Calculated properties

Al2PSb in R3m; DFT-PBEsol; bulk modulus: 66 GPa
Na7LiS4 in P-43m; DFT (LDA); bulk modulus: 34 GPa
pyrite-type RuS2; DFT-PBEsol; bulk modulus: 197 GPa
tetragonal HfTaC2 in No. 123; PET-OMat-S (machine-learned potential); bulk modulus: 271 GPa
hexagonal SrSb in No. 189; DFT-PBEsol; bulk modulus: 35 GPa
tetragonal LuNi2B2C in No. 139; PET-OMAD-S (machine-learned potential); bulk modulus: 192 GPa
zinc blende BN, at 20 GPa; DFT-PBE; bulk modulus: 443 GPa [measured: BN (c-BN, F-43m) at ambient pressure: bulk modulus 377 GPa]
tetragonal NbWSi4 in No. 123; DFT-r2SCAN; bulk modulus: 206 GPa
trigonal CdAg2S2 in No. 164; vdW-DF-C09; bulk modulus: 90 GPa
hexagonal CrSi2; PET-OMAD-S (machine-learned potential); bulk modulus: 202 GPa [measured: bulk modulus 172 GPa (single crystal)]
CoCuAl2 in Fm-3m; DFT-r2SCAN; bulk modulus: 165 GPa
ZrSnS4 in I-4; DFT-PBEsol; bulk modulus: 11 GPa
trigonal HfTiCN in No. 156; DFT-PBEsol; bulk modulus: 258 GPa
rhombohedral SiGe in No. 166; DFT-PBEsol; bulk modulus: 81 GPa
MgGeO3 ilmenite, at 8 GPa; DFT-PBEsol; bulk modulus: 214 GPa [measured: MgGeO3 (R-3): bulk modulus 180 GPa (single crystal, high-pressure single-crystal X-ray diffraction)]
trigonal BaAlGeH in No. 156, -1% biaxial strain in the (0001) plane; DFT-PBEsol; bulk modulus: 54 GPa
rutile-type SiO2; DFT-PBEsol; bulk modulus: 294 GPa [measured: bulk modulus 306 GPa (stishovite, 300 K)]
rock-salt TiC in Fm-3m; DFT-r2SCAN; bulk modulus: 263 GPa [measured: bulk modulus 242 GPa (cubic, polycrystal, 293 K)]
gamma-MgAgSb; DFT-PBEsol; bulk modulus: 67 GPa
tetragonal NiOsAl2 in No. 123; PET-OMAD-S (machine-learned potential); bulk modulus: 197 GPa
cubic Ru3Pd in No. 221; DFT-PBEsol; bulk modulus: 310 GPa
hcp Zr; DFT-PBE; bulk modulus: 94 GPa [measured: bulk modulus 89.8 GPa]
tetragonal CaAl2Se4 in No. 82; PET-OMAD-S+D3(BJ) (machine-learned potential); bulk modulus: 36 GPa
AlB2N2P in P3m1, -2% biaxial strain in the (0001) plane; DFT-PBEsol; bulk modulus: 222 GPa